Computed values

1. BaCdSiS4 [Ama2]: r²SCAN+rVV10 static dielectric constant 9
2. Dy2O3 [P-3m1]: r²SCAN static dielectric constant 19 [measured: Dy2O3 (cubic, Ia-3): static permittivity 13.1 (bulk value)]
3. La2O2Te [P-3m1]: r²SCAN static dielectric constant 17
4. LiGaB2O5 [Ima2]: r²SCAN static dielectric constant 10
5. CuTiO3 [P-1]: r²SCAN+U, with HSE06's ε∞ static dielectric constant 21
6. Cu5O2(PO4)2 [P-1]: r²SCAN+U, with HSE06's ε∞ static dielectric constant 8
7. Ta2Mo2O11 [C2/m]: r²SCAN static dielectric constant 21
8. NaBeB3O6 [Pna2_1]: r²SCAN static dielectric constant 5
9. BaB2O4 [R3c]: HSE static dielectric constant 8 [measured: static permittivity 6.7 (β, single crystal, in the basal plane, unclamped)]
10. AgAu4I4Cl [I2_12_12_1]: HSEsol static dielectric constant 6
11. CsNbWO6 [Cc]: r²SCAN static dielectric constant 50
12. Ca2V2O7 [Ima2]: r²SCAN static dielectric constant 33
13. NaAgPa2N4 [P-3m1]: HSE static dielectric constant 19
14. Cu3Nb2O8 [P-1]: r²SCAN+U, with HSE06's ε∞ static dielectric constant 15 [measured: static permittivity 15.1 (polycrystal, 95% dense, Hakki-Coleman microwave resonator)]
15. Ti7SiO16 [R32]: r²SCANh static dielectric constant 40
16. PtSe2 [R-3m]: HSE06+D3 static dielectric constant 13
17. LiCaBr5 [Pnma]: r²SCAN static dielectric constant 20
18. rocksalt ScN [Fm-3m]: r²SCANh static dielectric constant 44 [measured: ScN (Fm-3m): static permittivity 29.5 (film, spectroscopic ellipsometry)]
19. RbInTe2 [I4/mcm]: r²SCAN+rVV10 static dielectric constant 10
20. Tl3InSb2Te2Se4 [C2/m]: r²SCAN static dielectric constant 110
21. grossite CaAl4O7: r²SCAN static dielectric constant 9 [measured: static permittivity 8.45 (powder, microwave dielectric measurement)]
22. FeTi2TaO8 [Cmmm]: r²SCAN+U, with PBEsol+U's ε∞ static dielectric constant 93
23. Ti6O9(BO3)N [P-6]: r²SCAN static dielectric constant 35
24. Al2O3 [C2/m]: r²SCAN static dielectric constant 6 [measured: Al2O3 (α, corundum, R-3c): static permittivity 9.8]
25. LaFeF6 [R-3]: r²SCAN+U, with HSE06's ε∞ static dielectric constant 22
26. CdTiO3 [R3c]: r²SCANh static dielectric constant 36 [measured: CdTiO3 (orthorhombic distorted perovskite, Pnma): static permittivity 250 (298 K)]
27. MnV2O6 [Pbcn]: r²SCAN+U, with HSE06's ε∞ static dielectric constant 24
28. Ba5B4O10F2 [C2/c]: r²SCAN static dielectric constant 12
29. BaBiScHfS6 [Pc]: HSEsol static dielectric constant 31
30. YTiOsO6 [P312]: HSE static dielectric constant 26
31. thortveitite-type Sc2Si2O7: r²SCAN static dielectric constant 10
32. SnBrF [P2_1/c]: r²SCAN static dielectric constant 17